GaAuCl₄ [C2/m] (on the lattice of AuScCl4) was studied in PBE+D3(BJ), where its calculated Eg equals 0.82 eV.

fluorite MgF2 [Fm-3m] was studied in HSE, where its calculated Eg equals 8.26 eV. Experiment gives MgF2 (P42/mnm) a band gap of 12.4 eV (reflectance).

Within SCAN, ScGaB2N4 [P-42m] is found to have a calculated Eg of 2.69 eV.

Within r²SCAN, Mo₂TaN₃ [P3̄m1] (+1.5% biaxial strain in the (10-10) plane, other dimensions held) is found to have a calculated Eg of 0.00 eV.

Within GW (G0W0 from PBEsol), SnBaTe₂ [R3̄m] is found to have a calculated Eg of 1.77 eV.

Cd2SSe [P3m1] (-1.5% biaxial strain in the (11-20) plane) was studied in HSE, where its calculated Eg equals 1.46 eV.

Within HSE06@PBE, Cs3Cl2Br [P-6m2] is found to have a calculated Eg of 5.48 eV.

Within GGA-PBE, α-cristobalite silicon(IV) oxide (-1.5% uniaxial strain along [001]) is found to have a calculated Eg of 5.51 eV. Experimentally, unstrained SiO2 (amorphous, fused silica) has a band gap of 9.0 eV (298 K).